compound & symmetry & functional & elastic shear modulus [GPa] & elastic modulus (E) [GPa] & ν & density [g/cm^3] & hydrostatic bulk modulus [GPa] & A^U & experiment \\
\hline
mercury zinc selenide (HgZnSe2) & Pmn21 & r2SCAN+rVV10 & 18.9 & 51.2 & 0.35 & 6.91 & 58.6 & 0.32 & - \\
scandium rhodium silicide (Sc3Rh2Si3) & Cmcm & r²SCAN & 78.2 & 197 & 0.26 & 5.29 & 138 & 0.10 & - \\
perovskite CaIrO3 & - & r²SCAN & 71.5 & 191 & 0.34 & 8.15 & 191 & 0.71 & bulk modulus = 198 GPa (single crystal, single-crystal compression to 8 GPa) \\
intermetallic HfTi3Bi & C2/m & r²SCAN & 50.1 & 128 & 0.28 & 8.73 & 97.6 & 1.2 & - \\
C10H22O2Sn & P-1 & r2SCAN+rVV10 & 5.3 & 13.4 & 0.27 & 1.65 & 9.1 & 3.5 & - \\
TiCoIrSn & F-43m & r²SCAN & 71.6 & 191 & 0.34 & 11.4 & 195 & 1.4 & - \\
Fe3MnO24P6Sb2 & P1 & r2SCAN+U & 31.2 & 78.0 & 0.25 & 3.64 & 48.8 & 1.2 & - \\
AsNSrZn2 & Cmcm & r²SCAN & 37.7 & 97.3 & 0.29 & 5.82 & 77.2 & 1.0 & - \\